Calculations on MgZrF6 (magnesium hexafluorozirconate) (P4/mmm) (+0.8% biaxial strain in the (001) plane) with LDA yield a calculated band gap of 0.00 eV.

Calculations on NbMoTe4 (niobium molybdenum telluride) (Amm2) (-0.8% uniaxial strain along [100]) with r2SCAN+rVV10 yield a calculated band gap of 0.00 eV.

Calculations on Mo4Mn5CrFe2 intermetallic (C2/m) with HSE yield a calculated band gap of 0.00 eV.

With WC, we obtain for Na2ZnSnSe4 (I-42m) a calculated band gap of 1.31 eV.

With GGA-PBEsol, we obtain for CuMnO2 (copper manganese oxide) (P-1) (+2% biaxial strain in the (001) plane) a calculated band gap of 0.63 eV.

Calculations on RbCrSe2 (R-3m) (spins up-up-down-down) with HSEsol yield a calculated band gap of 1.94 eV.

With r2SCAN+D4, we obtain for Ga5 In3 S3 Se5 (P3m1) (+1.5% biaxial strain in the (0001) plane) a calculated band gap of 0.94 eV.

With rVV10, we obtain for C4Br4S3 (P-1) (+0.75% biaxial strain in the (010) plane) a calculated band gap of 1.02 eV.

With HSE, we obtain for NiWO4 (nickel(II) tungstate) (P2/c) a calculated band gap of 3.36 eV. Measurements on NiWO4 (P2/c) find an optical gap of 3.0 eV (from a Tauc plot that assumes an indirect gap, at room temperature, by optical absorption, on a platelet of compacted powder).

Calculations on AuAlO2 (I-42d) with N12 yield a calculated band gap of 0.00 eV.

With HSE, we obtain for ZrMg2Ga (I4/mmm) a calculated band gap of 0.00 eV.

Calculations on Al5 As3 B3 Sb5 (R3m) with HISS yield a calculated band gap of 0.00 eV.

Calculations on SrCaMgH6 (strontium calcium magnesium hydride) (P3m1) with LDA yield a calculated band gap of 2.06 eV.

With r2SCAN+D3(BJ), we obtain for alpha-As2Te3 (C2/m) (+3% uniaxial strain along [001]) a calculated band gap of 0.55 eV. Experimentally, unstrained As2Te3 (monoclinic, C2/m) has a band gap of 1.0 eV (0 K).

With HSE12, we obtain for Ti2Si2MoC5 (P3m1) (P3m1 order with 25% unlike pairs) a calculated band gap of 0.00 eV.

Calculations on Be2Zn3Se2Te3 (R3m) with HSEsol yield a calculated band gap of 1.98 eV.

With LDA, we obtain for PbRuO3 (lead ruthenium oxide) (P21/m) (at 8 GPa) a calculated band gap of 0.33 eV.

With HSE, we obtain for HfAuMn (I4mm) (on the lattice of HfPdMn) a calculated band gap of 0.00 eV.

Calculations on UPt2In intermetallic (I4/mmm) (+3% biaxial strain in the (001) plane, other dimensions held) with HISS yield a calculated band gap of 0.00 eV.

With HSE, we obtain for Au4Cu2Li3 intermetallic (C2/m) a calculated band gap of 0.00 eV.

Calculations on GdScO3 (gadolinium scandate) (P63/mmc) with HSE yield a calculated band gap of 4.70 eV.

Calculations on Ga3BP4 (I-42m) (I-42m order) with GGA-PBEsol yield a calculated band gap of 1.08 eV.

With DSH, we obtain for K2NiF4-type C2S (at 16 GPa) a calculated band gap of 7.76 eV.

With r²SCAN, we obtain for Cs2UO2Cl4 (C2/m) (+2.25% biaxial strain in the (001) plane, other dimensions held) a calculated band gap of 2.56 eV.

Calculations on TiCr2AlC2 (P63/mmc) with AM05 yield a calculated band gap of 0.00 eV.

With WC, we obtain for Cs2CuNiCl6 (cesium copper nickel chloride) (P-3m1) (on the lattice of Rb2CuNiCl6) a calculated band gap of 0.00 eV.

With HSE, we obtain for Ba3HfMn2O9 (barium hafnium manganese oxide) (P-3m1) a calculated band gap of 2.76 eV.

With optPBE-vdW, we obtain for Co2Fe5Ni5 intermetallic (C2/m) a calculated band gap of 0.00 eV.

Calculations on Au1 Br2 Cl1 Cs2 Rb2 (P2/m) with PBEsol+SOC yield a calculated band gap of 3.24 eV.

Calculations on Ba8Cu3Au3Zn2 (P1) with r²SCAN yield a calculated band gap of 0.00 eV.

With r²SCAN, we obtain for Ba1 Ca3 Ge4 O12 (Pm) a calculated band gap of 1.93 eV.

With GGA-PBEsol, we obtain for Ta2Se3 (tantalum selenide) (P21/m) (-0.75% biaxial strain in the (100) plane) a calculated band gap of 0.00 eV.